| crystal | symmetry | system | measured | method | result |
|---|---|---|---|---|---|
| In$_{2}$Ga$_{2}$P$_{3}$As(010) surface | Cm | 4.0 Å slab | - | HSE06 | calculated direct band gap 2.664 eV |
| Cd$_{2}$Zn$_{3}$SSe$_{4}$(100) surface | C2 | 18.2 Å slab | - | HISS | calculated direct band gap 2.051 eV |
| TiGeO$_{4}$ | - | thin film exposing the (100) face, film thickness ~9 Å, plane indexed on the ordered lattice, Hf replacing the outermost Ti atoms | - | HSE12s+SOC | calculated direct band gap 4.629 eV |
| Pb$_{2}$Sn$_{2}$SSe$_{3}$(110) surface | P4mm | 11.9 Å slab | - | HSE06 | calculated direct band gap 1.120 eV |
| MgCd$_{2}$Se$_{3}$ | Imm2 | - | - | HSE06 | calculated direct band gap 2.131 eV |
| BaAgBi(100) surface | P4/nmm | 12.4 Å slab | - | HISS+SOC | calculated direct band gap 0.311 eV |
| CsTlZn$_{2}$Sb$_{2}$(11$\bar{2}$0) surface | P$\bar{3}$m1 | 11.3 Å slab | - | HSE06 | calculated direct band gap 0.979 eV |
| Pb$_{5}$Sn$_{2}$S$_{7}$(001) surface | P$\bar{1}$ | 9.2 Å slab | - | HSE12s | calculated direct band gap 1.098 eV |
| orthorhombic BaNiO2 | Cmcm, No. 63 | - | - | PBEsol | calculated direct band gap 0.338 eV |
| Sr2SnO2S2 | C2/m | (010) surface, 3.8 Å film | - | PBEsol | calculated direct band gap 3.127 eV |
| Ba$_{2}$HfS$_{2}$Se$_{2}$(100) surface | I4/mmm | 12.3 Å slab | - | sX-LDA | calculated direct band gap 1.302 eV |
| NaRhS$_{2}$(11$\bar{2}$0) surface | P$\bar{3}$m1 | 9.0 Å slab | - | HSE12s | calculated direct band gap 1.361 eV |
| Sr5CaO6 | C2/m | (010) surface, 10.8 Å film | - | HSE06 | calculated direct band gap 2.875 eV |
| aluminum antimonide (AlSb) | P4$_{2}$/mnm | (101) facet, 11.3 Å slab | bulk AlSb (F-43m): smallest direct gap 2.22 eV (300 K, optical) | HISS+SOC | calculated direct band gap 1.907 eV |
| In$_{5}$P$_{3}$Sb$_{2}$(100) surface | C2 | 9.7 Å slab | - | HSE06 | calculated direct band gap 1.600 eV |
| Ga$_{3}$BN$_{3}$P(11$\bar{2}$0) surface | P3m1 | 4.8 Å slab | - | HSE06 | calculated direct band gap 2.096 eV |
| SiSn(110) surface | P4$_{3}$22 | hydrogen-terminated film, 8.5 Å thick | - | HSE06 | calculated direct band gap 1.515 eV |
| Ba$_{3}$Lu$_{2}$O$_{6}$ | I4/mmm | - | - | r²SCAN+rVV10 | calculated direct band gap 2.846 eV |
| RhNaRb$_2$F$_6$ (110) | Fm-3m | 9.0 Å thick | - | HSE06 | calculated direct band gap 3.950 eV |
| Hf$_{2}$N$_{2}$O(010) surface | P2$_{1}$/m | 5.1 Å slab | - | BEEF-vdW | calculated direct band gap 1.356 eV |
| berndtite (tin disulfide) | P$\bar{3}$m1 | 2D slab, 5L | bulk SnS2 (P-3m1): smallest direct gap 2.88 eV (optical measurement) | r²SCAN+rVV10 | calculated direct band gap 2.064 eV |
| CdZn$_{2}$STe$_{2}$(100) surface | Imm2 | 12.6 Å slab | - | HSE06 | calculated direct band gap 2.222 eV |
| BaPdS$_{2}$(110) surface | Cmcm | 5.7 Å slab | - | HSEsol | calculated direct band gap 1.932 eV |
| YScCS(11$\bar{2}$0) surface | R3m | 5.3 Å slab | - | HSE06 | calculated direct band gap 1.010 eV |
| Sc$_{3}$GaN$_{4}$(010) surface | C2/m | 7.8 Å slab | - | r2SCAN | calculated direct band gap 1.044 eV |
| LaTlI | P-3m1 | sheet, 2 layers | - | GW (G0W0@PBEsol) | calculated direct band gap 1.708 eV |
| MgLuAlO4 | R3m | (11-20) surface, 6.7 Å film | - | HSE06 | calculated direct band gap 4.899 eV |
| MgCd$_{3}$STe$_{3}$(11$\bar{2}$0) surface | R3m | 4.5 Å slab | - | HSE06 | calculated direct band gap 3.047 eV |
| Mg$_{3}$ZnO$_{4}$ | Imm2 | - | - | vdW-DF-C09 | calculated direct band gap 2.834 eV |
| Li$_{2}$YO$_{6}$I(11$\bar{2}$0) surface | R$\bar{3}$ | 10.3 Å slab | - | HSE06 | calculated direct band gap 3.169 eV |
| CsTiSeS$_{2}$ | P$\bar{1}$ | - | - | HSE06 | calculated direct band gap 1.826 eV; m$_{h}$* (harmonic average over directions) 1.262 m_e |
| Rb2PbO3 | Pnma | - | - | r2SCAN | calculated direct band gap 1.885 eV |